compound  space group  case  theory  remark  bulk elastic modulus [GPa]  observed
monoclinic titanium tin platinum sulfide TiSnPt2S8  #12  -  GFN1-xTB (tight binding)  doubtful: it relaxed to a cell whose proportions differ from the given one's by over 8%  32  -
trigonal ordered Ta0.375Nb0.625C  #156  -  PET-OMat-S (machine-learned potential)  -  270  -
rhombohedral scandium indium oxide ScInO3  #161  -  PBEsol  -  175  -
monoclinic ordered In0.875Ga0.125As0.125Sb0.875  #8  -  PET-OMat-S (machine-learned potential)  -  38  -
face-centered cubic elemental silver  -  -  PBE  -  93  bulk modulus 103.6 GPa
tetragonal lanthanum bismuth gallium oxide LaBiGa2O6  #123  -  SevenNet-l3i5 (machine-learned potential)  -  183  -
cubic Co-Sn compound CoSn  #221  -  r2SCAN  -  134  -
orthorhombic Ru-Co-Al compound Ru5Co3Al8  #47  -  PET-OMat-S (machine-learned potential)  -  184  -
tetragonal Nb-W-Co compound Nb3WCo12  #123  -  PET-OMat-S (machine-learned potential)  -  212  -
tetragonal O2 Pb1 Se1 Zr1  #123  -  MACE-MPA-0 (machine-learned potential)  -  101  -
monoclinic ordered Sc0.5In0.375Al0.125N  #6  -  MACE-MPA-0 (machine-learned potential)  -  185  -
rhombohedral gallium(III) arsenide  #166  at the lattice parameters of GaP  PBE  -  101  unstrained GaAs (zincblende, F-43m): bulk modulus 75.4 GPa
cubic lanthanum monoselenide  #225  at the lattice parameters of LaTe  PET-MAD-S 1.6 (machine-learned potential)  -  34  unstrained LaSe (Fm-3m): bulk modulus 74 GPa (powder, synchrotron X-ray diffraction in a diamond anvil cell)
LiScO2  R-3m  -  SevenNet-l3i5 (machine-learned potential)  -  115  -
tetragonal As1 Ca1 Cr2 P1  #107  -  MACE-MPA-0 (machine-learned potential)  doubtful: it relaxed to a cell whose proportions differ from the given one's by over 8%  60  -
C15 Laves phase BaPd2  -  at the lattice parameters of BaRh2  PBE  -  97  -
Cu2InScO4  P-3m1  on the lattice of Cu2InAlO4  SevenNet-l3i5 (machine-learned potential)  -  199  -
rhombohedral lithium cadmium manganese oxide Li2CdMn3O8  #166  -  PBE  -  88  -
monoclinic ordered Sn0.5Ge1.5SiN4  #6  -  PBE  -  167  -
ZrNb3C2N2  P-3m1  P-3m1 order with 25% unlike pairs  SevenNet-l3i5 (machine-learned potential)  -  286  -
tetragonal Bi2 In5 P3  #119  at the lattice parameters of In5P3Sb2  r2SCAN  -  61  -
cubic ordered Hf0.25Zr0.75N  #221  -  LDA  -  288  -
CrH2  Fm-3m  -  MACE-MPA-0 (machine-learned potential)  not the ground state  104  -
rhombohedral Pt-Au compound PtAu  #166  -  PET-OMAD-S (machine-learned potential)  -  218  -